Computed values

| compound | space group | case | functional | remark | result | measured |
|---|---|---|---|---|---|---|
| ordered Hf₀.₅Ti₀.₅C | P4/mmm, tetragonal | (110)-oriented surface, 6.7 Å film | PBEsol | - | electronic density of states near the Fermi level (within about 0.2 eV) 0.207 states/eV per atom | - |
| NbSTe | - | nanosheet | PBE | - | work function φ 5.1 eV | - |
| SnPtS₂Se₂ | C2/m, monoclinic | nanosheet, 3 layers | PBE+D3(BJ) | doubtful | electron band mass 0.52 m_e | - |
| ordered Cd₀.₈Zn₀.₂S₀.₆Se₀.₄ | Cm, monoclinic | substitutional As impurity at the S site (AsS) (site 1 of 3), 1 in 9 | rSCAN | doubtful: the moment doesn't fit the electron count, so bands are partly filled on this k-mesh | cell spin magnetic moment 0.555 μB; maximum local spin moment 0.125 μB | - |
| ordered LiCl₀.₅Br₀.₅ | P4/mmm, tetragonal | (110)-oriented surface, 10.7 Å film | TPSS | - | electron affinity χ 1.4 eV | - |
| Fe (elemental iron) | - | (001)-oriented film, about 13 Å thick, with Mo for the outermost Fe | PBEsol | - | electronic density of states near the Fermi level (within about 0.2 eV) 1.030 states/eV per atom; electron spin polarization in an energy window around E_F 20.64 %; maximum local spin moment 2.408 μB | - |
| Sn₂GeSi₂₁ | Cmm2, orthorhombic | - | PBE | - | energy relative to the composition-weighted average of GeSi₇ and SnSi₇ in their Cmm2 forms 2.762 meV/atom | - |
| MoSeS | Pm | - | HSE06@PBE | - | calculated E_gap 1.2 eV | MoSeS (P3m1): optical gap 1.78 eV (film, 1 layer, 0 K, photoluminescence of the neutral exciton) |
| fcc ruthenium metal | - | (111)-oriented surface, 11.0 Å film | PBEsol | - | work function φ 5.2 eV | Ru (P63/mmc): work function 4.8 eV (polycrystal, preferred literature value) |
| BiSbSe₂Te | - | nanosheet | revPBE+D3(BJ) | doubtful | electron affinity χ 4.3 eV | - |
| B1 niobium(IV) carbide | - | (110)-oriented surface, 11.0 Å film | PBE | doubtful: it includes the strain energy of another functional's geometry | surface formation energy 3.0 J/m^2 | NbC (Fm-3m): mean surface energy 2.35 J/m² |
| MnP-type PdGe | Pnma | (010) surface, 5.3 Å film | PBEsol | - | electronic density of states near the Fermi level (within about 0.4 eV) 0.447 states/eV per atom | - |